MS-PBEl gives Ta3NbRu3Co (space group Amm2) (+1.5% shear strain between [100] and [001]) (remark: doubtful: the average over energy may be far from the value at the Fermi level itself, and can even change the other way) a density of states within about 0.2 eV of the Fermi energy of 0.838 states/eV per atom.

MACE-MPA-0 (machine-learned potential) gives tetragonal Pd5AuIn4 (space group P4/mmm, no. 123) a Voigt–Reuss–Hill shear modulus of 19.21 GPa, a Hill Young's modulus EH of 54.49 GPa, a c11 of 113.6 GPa, a c12 of 110.8 GPa, a c13 of 103.1 GPa and a c33 of 137.9 GPa.

When GdZrSb (I4/mmm) at ambient pressure is measured, a = 4.261 Å (powder X-ray diffraction). GGA-PBEsol gives tetragonal GdZrSb (space group I4/mmm, no. 139) (P = 4 GPa) an a-axis lattice constant of 4.172 angstrom, a lattice constant c of 16.42 angstrom, a mass per unit volume of 8.604 g/cm³, a mean distance to the closest neighbouring atom of 2.999 angstrom, a minimum first-shell distance around Sb of 2.997 angstrom and a d_max from Sb to its first coordination shell of 3.127 angstrom.

MACE-MPA-0 (machine-learned potential) gives orthorhombic Mn2Co5Si (space group Pbam, no. 55) a Voigt–Reuss–Hill shear modulus of 91.11 GPa, a Hill Young's modulus EH of 233.0 GPa, a VRH Poisson's ratio of 0.278, a polycrystalline longitudinal sound velocity of 6.050 km/s, an aggregate shear-wave velocity VS of 3.353 km/s and a Debye temperature (elastic) of 498.8 K.

PET-OMat-S (machine-learned potential) predicts that orthorhombic Li7Cu (space group Pmmm, no. 47) (remark: doubtful: it relaxed to a cell whose proportions differ from the given one's by over 8%) has a mean atomic volume of 17.5 Å^3/atom.

HSE gives triclinic CdHgZn2Te2Se2 (space group P1, no. 1) a formation energy per atom of -0.60 eV per atom.

LDA predicts that HfZrFe4 (space group P-3m1) has a net magnetization of 0.96 μB/atom.

PBEsol+D3(BJ) gives orthorhombic Cs3NaTe4 (space group Immm, no. 71) a calculated energy gap of 0.00 eV.

r²SCAN predicts that orthorhombic Y3AgPd2Si2Ge (space group Amm2, no. 38) (+1% [100] uniaxial strain) has an a-axis lattice constant of 4.190 angstrom, a cell parameter along the b axis of 11.87 angstrom, a lattice constant c of 7.017 angstrom, a mass per unit volume of 6.815 g/cm³, a mean distance to the closest neighbouring atom of 2.711 angstrom and a minimum first-shell distance around Ag of 2.727 angstrom.

r²SCAN gives Nb2TiGeC4 (space group P3m1) (on the lattice of Nb2TiSiC4) a c33 of 242.3 GPa, a c44 of 56.84 GPa, a VRH Poisson's ratio of 0.375, a polycrystalline longitudinal sound velocity of 7.124 km/s, an aggregate shear-wave velocity VS of 3.188 km/s and a Debye temperature (elastic) of 456.2 K.

HSE predicts that rhombohedral Ti3Mo2 (space group R-3m, no. 166) has a calculated energy gap of 0.00 eV.

HSE predicts that tetragonal HfZr4Zn5 (space group P4/mmm, no. 123) (ε = +1.6% along [100], all other strain components zero) has a calculated energy gap of 0.00 eV.

HSEsol gives orthorhombic Ag2TeS (space group Cmc2_1, no. 36) a density of states within about 0.2 eV of the Fermi energy of 0.063 states/eV per atom.

GGA-PBEsol gives rhombohedral Cd4HgS5 (space group R-3m, no. 166) a density of states within about 0.2 eV of the Fermi energy of 0.262 states/eV per atom.

LDA gives orthorhombic MnV2B4 (space group Immm, no. 71) a calculated energy gap of 0.00 eV.

In the lab, PtFe (P4/mmm) shows a net moment of 1.7 μB/atom. PBEsol+SOC predicts that L10 PtFe (space group P4/mmm, no. 123) (remark: not the ground state) has a net magnetization of 0.00 μB/atom.

r²SCAN gives tetragonal Nb7Ge (space group I4/mmm, no. 139) (+1.5% [110] uniaxial strain) a density of states within about 0.2 eV of the Fermi energy of 1.105 states/eV per atom, an energy difference ΔE with respect to the unstrained lattice of 1.209 meV atom⁻¹ and a uniaxial normal stress (compression negative) of 1.663 GPa.

SCAN gives tetragonal Mo2Ag2NiAl3 (space group P4mm, no. 99) a density of states within about 0.2 eV of the Fermi energy of 0.450 states/eV per atom, a spin polarization P close to the Fermi level of -2.94 % and a largest atomic spin magnetic moment of 1.063 μ_B.

r²SCAN gives orthorhombic MoVSi (space group Pnma, no. 62) a mass per unit volume of 7.063 g/cm³, a mean distance to the closest neighbouring atom of 2.433 angstrom, an a-axis lattice constant of 6.458 angstrom, a cell parameter along the b axis of 3.263 angstrom, a lattice constant c of 7.808 angstrom and an average of the 4 shortest interatomic distances from the V site of 2.441 angstrom.

PET-OMat-S (machine-learned potential) gives VTaNbN3 (space group P3m1) a formation energy per atom of -0.95 eV per atom.

r²SCAN gives Pd5Cu (space group P-6m2) a c33 of 279.9 GPa, a c44 of 30.25 GPa, a VRH Poisson's ratio of 0.393, a polycrystalline longitudinal sound velocity of 4.537 km/s, an aggregate shear-wave velocity VS of 1.905 km/s and a Debye temperature (elastic) of 263.2 K.

SCAN gives tetragonal CdPd5AlGa (space group I4mm, no. 107) a density of states within about 0.2 eV of the Fermi energy of 0.335 states/eV per atom.

r²SCAN predicts that cubic MoNi7 (space group Fm-3m, no. 225) ((001) biaxial strain, ε = -3%) has a calculated energy gap of 0.00 eV.

r²SCAN gives tetragonal LiAg2TaSe4 (space group I-4, no. 82) a formation energy per atom of -0.68 eV per atom.

GGA-PBEsol gives tetragonal FePt6Hg (space group P4/mmm, no. 123) (same cell size and shape as FePt6Zn) a mean distance to the closest neighbouring atom of 2.673 angstrom and an average of the 12 shortest interatomic distances from the Hg site of 2.785 angstrom.

PET-OMAD-S (machine-learned potential) gives monoclinic Li2HgSnSSe3 (space group Cm, no. 8) a lowest q = 0 optical phonon frequency ν_opt (minus sign if imaginary) of 39.17 cm⁻¹.

r²SCAN gives tetragonal In2GeS4 (space group I-4m2, no. 119) (P = 2 GPa) a mean atomic volume of 21.0 Å^3/atom.

SevenNet-0 (machine-learned potential) gives orthorhombic Y2Zr2BiSb (space group Cmcm, no. 63) a mean atomic volume of 26.1 Å^3/atom.

HISS predicts that CaCuO2 (space group Cmmm) (-1.5% biaxial strain in the (010) plane) has a mean atomic volume of 11.3 Å^3/atom.

r²SCAN predicts that cubic Tl3SbBr6 (space group Fm-3m, no. 225) (same cell size and shape as Cs3SbBr6) has a calculated lowest direct bandgap of 1.897 eV.

PET-OMat-S (machine-learned potential) gives rhombohedral HoCsSe2 (space group R-3m, no. 166) (remark: without LO-TO splitting) a maximum zone-center phonon frequency (no LO-TO splitting) of 162 cm⁻¹.

GGA-PBEsol predicts that B2 ScRh (space group Pm-3m) has a 589 nm reflectivity of 51.04 %, an optical constant k at λ = 589 nm of 2.614 and an optical constant n at 193 nm of 0.916.